Calculated properties

Experimentally, unstrained PbTiO3 (I4/m) has a volume of 14.65 Å³/atom (293 K, diffraction).
Task: estimate the PBE result for pre-perovskite PbTiO3 (space group I4/m) (+1.5% biaxial strain in the (001) plane).
Answer: mean atomic volume 15.7 A^3/atom

Task: estimate the PBE result for hexagonal SbVC₂ (space group P6₃mc, #186) (remark: doubtful: it includes the strain energy of another functional's geometry).
Answer: heat of formation 0.72 eV atom⁻¹

Task: estimate the MACE-MPA-0 (machine-learned potential) result for an isolated sheet of HfZrSn₂Se₈ (remark: without LO-TO splitting).
Answer: maximum zone-center phonon frequency (no LO-TO splitting) 203 cm⁻¹

Task: estimate the PBEsol result for orthorhombic SnZrNb₂O₈ (space group Pmm2, #25).
Answer: mean atomic volume 10.9 A^3/atom

Measurements on unstrained Cu2O (Pn-3m) find a band gap of 2.0 eV (0 K).
Task: estimate the GW (G0W0@PBEsol) result for Cu2O (space group Pn-3m) (+4.5% shear strain between [001] and [110]).
Answer: computed bandgap 1.22 eV

Q: What does LDA give for cubic K₂TaNbO₆ (space group Fm3̄m, #225) (remark: doubtful: it includes the strain energy of another functional's geometry)?
A: The heat of formation is -3.00 eV atom⁻¹.

Q: What does PBE+U give for orthorhombic NaGeVO₄ (space group Pnma, #62)?
A: The heat of formation is -2.26 eV atom⁻¹.

Q: What does revPBE+D3 give for an isolated sheet of BN?
A: The conduction band minimum below the vacuum level is 1.13 eV.

Q: What does PBEsol give for tetragonal Sr₃Hf₂ZrO₉ (space group P4/mmm, #123) (+1.5% biaxial strain in the (001) plane) (remark: doubtful)?
A: The direction-averaged hole mass m_h (harmonic mean) is 1.257 m_0.

Q: What does PBEsol give for ZrGe4SiN8 (space group R3m)?
A: The Θ_D (elastic) is 662.8 K.

Task: estimate the PET-OMat-S (machine-learned potential) result for tetragonal ZrWSe₅ (space group I4mm, #107).
Answer: mean atomic volume 41.3 A^3/atom

Task: estimate the RPBE result for wurtzite BP (+1% biaxial strain in the (0001) plane).
Answer: direction-averaged hole mass m_h (harmonic mean) 0.359 m_0

Q: What does PBE give for orthorhombic Mg₂Zn₂SeTe₃ (space group Pmm2, #25) (+1.8% shear strain between [001] and [010]) (remark: without LO-TO splitting)?
A: The maximum zone-center phonon frequency (no LO-TO splitting) is 277 cm⁻¹.

Q: What does PBEsol give for TiGeO4 (space group F-43m) (at 3 GPa)?
A: The lowest q = 0 optical phonon frequency ν_opt (minus sign if imaginary) is -111.5 cm⁻¹.

Q: What does MACE-MPA-0 (machine-learned potential) give for Al2S3 (space group R-3c) (remark: without LO-TO splitting)?
A: The maximum zone-center phonon frequency (no LO-TO splitting) is 373 cm⁻¹.

Task: estimate the PBEsol result for rhombohedral NaCu₄Bi₂ (space group R3̄m, #166).
Answer: mean atomic volume 19.8 A^3/atom

Experiment gives unstrained SiC (3C, F-43m) an electron mass of 0.32 m_e (conductivity).
Task: estimate the PBEsol+D3 result for zincblende SiC (+1.5% biaxial strain in the (001) plane).
Answer: CBM effective mass 0.30 m_0

Q: What does PET-MAD-S 1.6 (machine-learned potential) give for trigonal TiSiC₂ (space group P3m1, #156)?
A: The bulk elastic modulus is 183 GPa.

Task: estimate the MS2 result for orthorhombic Pb₂ZrRuO₆ (space group Amm2, #38).
Answer: D(E) averaged from about 0.2 eV below to about 0.2 eV above E_F 0.204 states/eV per atom, spin polarisation near the Fermi level -86.62 % and maximum local spin moment 1.354 μ_B

Task: estimate the optB88-vdW result for 2H-TaS2 (space group P63/mmc).
Answer: lowest q = 0 optical phonon frequency ν_opt (minus sign if imaginary) 23.57 cm⁻¹

Q: What does r2SCAN give for Cr3Mn3O8 (space group P-1)?
A: The total magnetic moment per atom is 0.07 μ_B/atom.

Task: estimate the rigid-ion Morse (force field) result for monoclinic Mg₂Zn₃O₅ (space group Cm, #8) (-0.5% biaxial strain in the (001) plane).
Answer: mean atomic volume 11.8 A^3/atom

Q: What does r2SCAN+SOC give for orthorhombic Ta₂W₃Ge₂Si₈ (space group Fmm2, #42) (+3% biaxial strain in the (001) plane, other dimensions held)?
A: The D(E) averaged from about 0.4 eV below to about 0.4 eV above E_F is 0.245 states/eV per atom.

Task: estimate the PBEsol result for orthorhombic ZrTi₂NiSi₄ (space group Pmm2, #25).
Answer: mean atomic volume 14.5 A^3/atom